First-principles data

V3Mn4Co (Im-3m)
functional: r²SCAN
heat of formation: -0.21 eV atom⁻¹

Ba2V2O5 (barium vanadium oxide) (P4/mmm), (102) surface
functional: RPBE
DFT-RPBE adsorption energy E_ads of C: 2.40 eV

Ba2Mg4Ni6Cu3 (R-3m)
functional: r²SCAN
cell volume per atom: 18.2 Å^3/atom

Co7NiGe16 (Fm-3m)
functional: r²SCAN
modulus of elasticity in shear: 43 GPa
elastic modulus: 118 GPa

Ta2WAu intermetallic (P4/nmm)
functional: r²SCAN
compression modulus: 234 GPa

Os2WAl intermetallic (Fm-3m), (221) surface
functional: r²SCAN+rVV10
WF: 4.96 eV

La6NiW2O13Cl5 (P-1)
functional: r²SCAN+rVV10
remark: the magnetic order is undecided
net magnetization: 0.04 μ_B/atom

LiReO4 (Cmcm)
functional: HSE06
cell volume per atom: 14.2 Å^3/atom
observed: LiReO4 (P-1): volume 14.47 Å³/atom (diffraction)